Computed values

formula	space group	system	expt.	functional	remark	result
ordered Sr$_{0.5}$Ca$_{1.5}$GeO$_4$	Pm	fixed SrCa$_3$Sn$_2$O$_8$ cell	-	r2SCAN meta-GGA	without LO-TO splitting	highest-frequency Γ mode without LO–TO splitting 635 cm^-1
CoCu5	P4/mmm	+1.5% uniaxial strain along [001]	-	DFT (PBEsol)	-	average DOS within approximately ±0.2 eV of the Fermi level 0.587 states/eV per atom; DOS spin polarization near E$_F$ -48.55 %; largest atomic spin magnetic moment 1.626 μB; E$_{strain}$ 0.920 meV atom⁻¹; uniaxial stress (+ tensile, − compressive) 1.685 GPa
MoRu2Cu	I4/mmm	-	-	DFT (PBEsol)	-	mean atomic volume 13.4 A^3/atom
WNbC$_2$	Pmm2	-	-	HISS	without LO-TO splitting	highest-frequency Γ mode without LO–TO splitting 671 cm^-1
PbBr2	P42/mnm	-	-	r2SCAN meta-GGA	without LO-TO splitting	highest-frequency Γ mode without LO–TO splitting 150 cm^-1
MgAgZn$_4$Al$_6$	C2/m	-	-	vdW-DF2	-	mean atomic volume 18.0 A^3/atom
CuGaW$_2$O$_6$	R3	biaxially strained by -0.8% in the (0001) plane	-	r2SCAN meta-GGA	-	mean atomic volume 10.3 A^3/atom
Zr$_2$Co	I4/mcm	-	formation enthalpy -79.3 kJ/mol (by direct synthesis calorimetry)	MACE-MPA-0 (machine-learned potential)	-	formation energy per atom -0.26 eV per atom